Simulation summary

Compound	Symmetry	Case	experiment	Functional	Remark	Result
MnPtAgAl	F-43m	-	-	MACE-MPA-0 (machine-learned potential)	-	lowest optical phonon at the zone centre (negative if imaginary) 91.94 cm⁻¹
Ag3Pt	Pm-3m	-	-	revPBE	doubtful	density of states within about 0.2 eV of the Fermi level 0.283 states/eV per atom
YBr3	Pm-3m	-	YBr3 (FeCl3 type, R-3): density = 3.95 g/cm³	GGA-PBE	-	density 3.136 g/cm³; mean distance to the nearest neighbour 2.792 Å; lattice constant a 5.583 Å; mean distance from the Br site to its 2 nearest neighbours 2.792 Å
Mo4SSe5Te2	P3m1	+0.8% equibiaxial strain in (0001)	-	PBE+D3(BJ)	-	theoretical band gap 0.28 eV
Pb5STe4	I4/mmm	-	-	GFN1-xTB (tight binding)	-	volume 28.7 Å³/atom
PbSrSn2O6	Fm-3m	-	-	GGA-PBE	without LO-TO splitting	highest zone-center phonon frequency 769 cm-1
BN	Fmm2	ε = +2.4% along [100], all other strain components zero	unstrained BN (hexagonal, AA' stacking, P63/mmc): highest zone-centre phonon = 1366 cm⁻¹ (Raman spectroscopy)	rev-vdW-DF2	without LO-TO splitting	highest zone-center phonon frequency 1294 cm-1
InGaAlP3	P3m1	-1.5% [1-100] uniaxial strain	-	PET-OMAD-S (machine-learned potential)	-	lowest optical phonon at the zone centre (negative if imaginary) 52.39 cm⁻¹
Ta3Nb4N7	I4/mmm	I4/mmm order with 57% unlike pairs	-	PET-OMat-S (machine-learned potential)	-	volume 11.0 Å³/atom
SbAl5PAs5	Cm	-	-	MACE-MPA-0 (machine-learned potential)	-	formation energy -0.36 eV/atom
fcc Ru	-	-	Ru (P63/mmc): longitudinal speed of sound = 6530 m/s, or 6.53 km/s, transverse speed of sound = 3.93 km/s (single crystal, 295 K); Ru (hcp, P63/mmc): Poisson's ratio = 0.25; Ru (hexagonal, P63/mmc): Debye temperature = 600 K (approximate)	LDA	-	elastic constant C44 284.5 GPa; Poisson's ratio (Hill average) 0.252; longitudinal speed of sound in a polycrystal 7.130 km/s; transverse speed of sound in a polycrystal 4.106 km/s; elastic Debye temperature 575.3 K
γ-Si3N4	-	-	-	vdW-DF-C09	-	energy relative to the I-43d structure -37.14 meV/atom
B2NP	P-6m2	-	-	vdW-DF-C09	without LO-TO splitting	highest zone-center phonon frequency 1356 cm-1
TaTiN2	Cm	-	-	GGA-PBE	-	density of states within about 0.2 eV of the Fermi level 0.615 states/eV per atom
Na4Ti3NiO8	R-3m	-	-	PBE+U	-	lattice constant a 6.062 Å; lattice constant c 16.36 Å
Sc2ZnO4	R3m	-	-	r²SCAN	doubtful: it includes the strain energy of another functional's geometry	formation energy -3.14 eV/atom
Fe2W	P63/mmc	-	-	GGA-PBEsol	doubtful	density of states within about 0.4 eV of the Fermi level 1.179 states/eV per atom; largest spin moment on one atom 1.011 μB
SbInSeTe2	R3m	-	-	LDA	-	volume 28.6 Å³/atom
LaYSc2O6	Cm	-1% equibiaxial strain in (001)	-	SevenNet-0 (machine-learned potential)	-	volume 13.5 Å³/atom
TiO2-II	Pbcn	-1% [001] uniaxial strain	-	SevenNet-l3i5+D3(BJ) (machine-learned potential)	-	energy relative to the unstrained cell 0.725 meV/atom; uniaxial stress, positive in tension -2.239 GPa
orthorhombic Ba2SiO4	Pnma	at 1.5 gigapascals	-	GGA-PBE	-	mean electron effective mass 0.67 m_e
4H-SiC	P63mc	+1.5% equibiaxial strain in (0001)	unstrained SiC (R3m): volume = 10.33 Å³/atom (diffraction)	revPBE	-	volume 11.0 Å³/atom
SnCdSeTe	R3m	-	-	optB88-vdW	-	density of states within about 0.2 eV of the Fermi level 0.138 states/eV per atom
MgZn3S4	Pm	-1.2% [010] uniaxial strain	-	PET-OMat-S (machine-learned potential)	-	volume 20.8 Å³/atom